Computed values

Ti₂Nb₂SeS (Imma) was studied in LDA, where its near-Fermi-level density of states (DOS, window half-width ≈ 0.4 eV) equals 0.658 states/eV per atom.

Pb₄P₂IBr (P2/m) was studied in LC-ωPBE, where its calculated band-gap energy equals 3.35 eV.

Mg2ScPt3 (P4/mmm) was studied in vdW-DF-cx, where its average volume per atom equals 16.2 Å³ per atom.

Ca₂AgIn (P4/mmm) was studied in HSE (remark: doubtful), where its mean Fermi velocity ⟨v_F⟩ equals 5.818 10⁵ m/s.

Ti₄SnN₂O (P6̄m2) was studied in WC (remark: doubtful: it includes the strain energy of another functional's geometry), where its E_f equals -1.72 eV per atom.

Within r²SCAN, W₂Ti (Cmmm) is found to have a bulk resistivity at room temperature of 16.7 uOhm cm.

Within r²SCAN, RbGaAsH (P3m1) is found to have a calculated band-gap energy of 1.33 eV.

TiVS4 (P2/m) was studied in LDA, where its near-Fermi-level density of states (DOS, window half-width ≈ 0.2 eV) equals 0.687 states/eV per atom, its spin polarization near the Fermi level equals 22.02 % and its largest on-site spin moment equals 0.385 μB.

Within rSCAN, ThTlInF6 (P-6) (remark: doubtful: it includes the strain energy of another functional's geometry) is found to have an E_f of -3.33 eV per atom.

Mg₂Zn₃O₅ (Imm2) was studied in GGA-PBEsol, where its average volume per atom equals 11.8 Å³ per atom.

Within PET-OMat-S (machine-learned potential), Ba2P (Fm-3m) is found to have a v_L (polycrystal) of 3.263 km/s, a shear sound speed (polycrystalline) of 1.768 km/s and a Debye temperature (elastic) of 173.9 K.

Within r²SCAN, LaZn2Ge2 (C2/m) is found to have a near-Fermi-level density of states (DOS, window half-width ≈ 0.2 eV) of 0.371 states/eV per atom, an intraband plasma frequency ω_p (isotropic average) of 5.245 eV and a direction-averaged ρλ of 13.83 10⁻¹⁶ Ω m².

GdIr2Ga2 (I4/mmm) (+2% uniaxial strain along [001]) was studied in PET-OMat-S (machine-learned potential), where its average volume per atom equals 18.4 Å³ per atom.

Within HSEsol+SOC, CaLa₂GeO (P4/mmm) (keeping the CaLa₂SnO lattice) is found to have a near-Fermi-level density of states (DOS, window half-width ≈ 0.2 eV) of 0.706 states/eV per atom.

Al₂WO₆ (P3̄1m) (-3.6% (0001) biaxial strain, out-of-plane dimension fixed) was studied in r²SCAN, where its elastic strain energy equals 51.99 meV per atom and its average in-plane stress (tensile positive) equals -26.91 GPa.

Ga₂AlNP₂ (Imm2) was studied in LDA, where its average volume per atom equals 16.2 Å³ per atom.

ZnCd₂ (Fm3̄m) (keeping the ZnSn₂ lattice) was studied in r²SCAN, where its mean distance to the closest neighbouring atom equals 2.895 angstrom and its mean distance between the cadmium site and the 4 closest atoms equals 2.895 angstrom.

Li₂Al₂SSe₃ (C2) was studied in r2SCAN+D3(BJ)-ATM, where its electron effective mass m* equals 0.41 m0.

Sr₂CuInO₃S (P4/nmm) ((001) plane strained biaxially by +1.6%) was studied in GGA-PBEsol, where its calculated E_g^dir equals 0.710 eV. As measured, unstrained Sr2CuInO3S (P4/nmm) has a band gap of 2.29 eV (powder, diffuse reflectance).

GaAl₃N₃As (Pm) (-0.8% uniaxial strain parallel to [100]) was studied in HSE, where its average volume per atom equals 13.0 Å³ per atom.

Ti2MoAlC2 (P63mc) was studied in r²SCAN, where its phonon resistivity ρ_ph perpendicular to c at T = 300 K equals 35.18 uOhm cm, its c-axis resistivity due to electron-phonon scattering at 300 K equals 75.39 uOhm cm, its electron-phonon coupling constant λ equals 0.327 and its electron mean free path (EMFP) at 300 K equals 5.161 nm.

Li₃RhO₄ (Cmmm) ((010) plane strained biaxially by +1%) was studied in r²SCAN, where its Γ-point frequency of the computational cell's topmost phonon branch equals 682.7 cm^-1, its largest on-site spin moment equals 0.933 μB, its elastic strain energy equals 0.967 meV per atom and its average in-plane stress (tensile positive) equals 1.728 GPa.

Na₃HCl₂ (P3̄m1) was studied in PET-MAD-S 1.6+D3(BJ) (machine-learned potential), where its E_f equals -1.52 eV per atom.

Within GGA-PBEsol, Ag2P2O7 (C2/m) is found to have an average volume per atom of 12.7 Å³ per atom.